r2SCAN meta-GGA predicts that intermetallic Ca4La3YZn4 (space group Cm) has an E_form of -0.2 eV per atom. DFT (PBEsol) predicts that Zr2Ni2Si (space group Immm) has an E_form of -0.7 eV per atom. r²SCAN+rVV10 predicts that the tin tungsten molybdenum selenide SnWMoSe6 (space group Cm) (remark: without LO-TO splitting) has a highest Γ-point phonon frequency of 314 1/cm. LAK predicts that KNa2Sc3Se6 (space group Cm) (remark: doubtful: it includes the strain energy of another functional's geometry) has an E_form of -1.7 eV per atom. r2SCAN meta-GGA predicts that SrCaS2 (space group R-3m) (+1% biaxial strain in the (10-10) plane) has a strain energy per atom of 1.622 meV per atom and an average in-plane normal stress (+ tensile, − compressive) of 1.107 GPa. DFT (PBEsol) predicts that the magnesium cadmium mercury sulfide MgCdHg2S4 (space group Cm) has a computed direct band gap of 0.441 eV. DFT (PBEsol) gives the indium gallium arsenide InGa2As3 (space group I-4m2) a min. optical phonon freq. at Γ (imag. as negative) of 54.91 1/cm, a lattice thermal conductivity (κ_xx + κ_yy + κ_zz)/3 at 300 K of 16.99 W/m·K, an in-plane (⊥ c) lattice thermal conductivity at 300 K of 18.28 W/m·K, a κ_ph ∥ c at 300 K of 14.40 W/m·K and a direction-averaged lattice contribution to the thermal conductivity at 300 K with every element isotopically pure of 17.12 W/m·K. vdW-DF-cx gives Ag2AlBS4 (space group I-4) a CBM effective mass of 0.23 m_0. r2SCAN meta-GGA predicts that the strontium tin antimonide SrSn2Sb2 (space group C2/m) has a unit-cell parameter a of 7.778 Å, a lattice parameter b of 4.509 Å, a unit-cell parameter c of 9.702 Å, a mass per unit volume of 5.755 g cm⁻³, a mean NN distance of 3.049 Å and a mean separation ⟨d⟩ between antimony and its 6 closest neighbors of 3.168 Å. PET-OMAD-S (machine-learned potential) gives Al4BSb5 (space group Imm2) an E_form of 0.0 eV per atom. DFT (PBEsol) predicts that LiNbO3-type zinc metagermanate (uniaxially strained by -2% along [11-20]) has a min. optical phonon freq. at Γ (imag. as negative) of 124.6 1/cm, a one-third of the trace of the high-frequency dielectric tensor of 4.801 and a polarization-averaged long-wavelength refractive index of 2.191. DFT-LDA predicts that HfRu2Cd (space group P4/mmm) has a computed band gap E_g of 0.0 eV. AM05 gives intermetallic Ag5Pt (space group Pmmm) (remark: doubtful: it includes the strain energy of another functional's geometry) an E_form of 0.0 eV per atom. In the lab, unstrained MgSiP2 (chalcopyrite, I-42d) shows a band gap of 2.34 eV (UV-vis-NIR transmittance). M06-SX predicts that chalcopyrite MgSiP2 (space group I-42d) (+3% uniaxial strain along [100]) has a computed band gap E_g of 1.9 eV. r²SCAN-L gives the magnesium silicide MgSi (space group P2_1/m) a density of states within about 0.2 eV of the Fermi energy of 0.201 states/eV per atom and an average electron speed at the Fermi level of 6.750 10⁵ m/s. HLE16 gives Sr5Se4Te (space group Immm) a computed band gap E_g of 3.3 eV. r2SCAN meta-GGA gives Ba2CdSeO6 (space group Fm-3m) a mass per unit volume of 6.807 g cm⁻³, a mean NN distance of 2.084 Å, a unit-cell parameter a of 8.185 Å and a mean distance d_avg of the 6 nearest atoms from the Cd site of 2.269 Å. WC predicts that RbLi5H4At2 (space group C222) has a computed band gap E_g of 2.9 eV. PET-MAD-S 1.6 (machine-learned potential) predicts that TaMoGe2Si2 (space group Amm2) has a G_VRH of 135.3 GPa, an E_Hill of 317.6 GPa, a Poisson's ratio ν_H in the Hill approximation of 0.174, a longitudinal wave velocity of the polycrystalline aggregate of 6.156 km/s, a S-wave velocity of the polycrystalline material of 3.868 km/s and a Debye temperature Θ_D from the average sound velocity of 518.3 K. DFT (PBEsol) gives LaTlS2 (space group R-3m) (remark: without LO-TO splitting) a highest Γ-point phonon frequency of 238 1/cm. DFT (PBEsol) gives intermetallic Ti2W3 (space group R-3m) (+3% equibiaxial strain in (0001), other strain components zero) (remark: without LO-TO splitting) a highest Γ-point phonon frequency of 252 1/cm. r2SCAN meta-GGA gives InGa4As4Sb (space group Cm) a unit-cell parameter a of 13.72 Å, a lattice parameter b of 4.133 Å, a unit-cell parameter c of 10.14 Å, a mass per unit volume of 5.413 g cm⁻³, a mean NN distance of 2.487 Å and a conventional unit cell angle β of 119.6 deg. Tersoff (force field) predicts that BeO (space group P42/mnm) (+1% uniaxial strain along [110]) has a strain energy per atom of 0.764 meV per atom and a σ (uniaxial, tension positive) of 2.521 GPa. r2SCAN meta-GGA predicts that ZrPb2CGe2 (space group I-4m2) has a V/N of 24 Å3/atom. vdW-DF-C09 predicts that the magnesium cadmium zinc sulfide Mg2CdZnS4 (space group Cm) has a V/N of 23 Å3/atom. MACE-MPA-0 (machine-learned potential) predicts that Ge5Si2C (space group Cmm2) has a V/N of 19 Å3/atom. HSE06 hybrid DFT predicts that the lithium yttrium sulfide LiYS2 (space group I4_1/amd) has a unit-cell parameter a of 5.413 Å, a unit-cell parameter c of 11.17 Å, a mass per unit volume of 3.245 g cm⁻³ and a mean NN distance of 2.708 Å. GAM predicts that Si (space group Ia-3) (-3% biaxial strain in the (001) plane, other dimensions held) has a strain energy per atom of 24.47 meV per atom and an average in-plane normal stress (+ tensile, − compressive) of -7.097 GPa. r2SCAN meta-GGA gives AuInPd (space group F-43m) (remark: doubtful: the cell and its end members may not have kept one structure) an enthalpy of mixing ΔH_mix from the Fm-3m end members AuIn2 and AuPd2 of -229.0 meV per atom. GW (G0W0@HSE06) predicts that the mercury thallium lead chloride HgTl2PbCl4 (space group C2/m) (-3% equibiaxial strain in (100), other strain components zero) has a computed band gap E_g of 2.9 eV. OFR2 predicts that intermetallic TiFeCuIn (space group F-43m) (remark: not the ground state) has a density of states within about 0.2 eV of the Fermi energy of 0.569 states/eV per atom, an average electron speed at the Fermi level of 3.423 10⁵ m/s, a spin polarization around the Fermi energy of 13.54 % and a largest local spin magnetic moment μ_spin of 1.904 Bohr magnetons. HSE06 hybrid DFT predicts that KLiHgF6 (space group P312) has a min. optical phonon freq. at Γ (imag. as negative) of -733.8 1/cm.